DFT results

Ti2Cr [I4/mmm] by DFT (PBEsol) -> volume per atom 14.5 Å3/atom
PtCuCr6 [Pm-3], superlattice period 1 + 1 by DFT (PBEsol) -> volume per atom 11.8 Å3/atom
Zn3Ir3Co2 [Pmmm], 1 + 1 superlattice by MACE-MPA-0 (machine-learned potential) -> volume per atom 13.4 Å3/atom
PtCo2Ti [P4/mmm] by DFT-LDA (remark: doubtful) -> volume per atom 12.0 Å3/atom
Ti2CuAl2 [I4mm] by GAM -> volume per atom 15.1 Å3/atom
Ru2Mn2ScLuSi2Ge2 [C222], superlattice period 1 + 1 by DFT (r2SCAN) -> volume per atom 16.1 Å3/atom
HgZn3MnZr [R3m] by DFT (PBEsol) -> volume per atom 15.8 Å3/atom
NbSe2H [R3m] by SCAN+rVV10 -> volume per atom 16.9 Å3/atom
PtPdNi2Si2 [P4mm], superlattice period 1 + 1 by DFT (r2SCAN) -> volume per atom 12.6 Å3/atom
Ni3Fe3C2 [P321], superlattice period 1 + 1 by SevenNet-l3i5 (machine-learned potential) -> volume per atom 10.1 Å3/atom
ZnAuSr [Pnma] by DFT (r2SCAN) -> volume per atom 23.7 Å3/atom
CaAsH [R3m] by DFT (PBEsol) -> volume per atom 18.3 Å3/atom
Cd4SSeTe2 [I-4] by PET-MAD-S 1.6+D3(BJ) (machine-learned potential) -> volume per atom 30.4 Å3/atom
Zr2CuRh [Cmmm], 2 + 2 superlattice by BEEF-vdW (remark: doubtful) -> volume per atom 17.9 Å3/atom
chalcopyrite CuInS2 [I-42d] by SevenNet-0 (machine-learned potential) -> volume per atom 21.7 Å3/atom [experimental value: volume 21.20 Å³/atom (diffraction)]
PtSrSi2Ge [I4mm] by DFT (r2SCAN) -> volume per atom 19.2 Å3/atom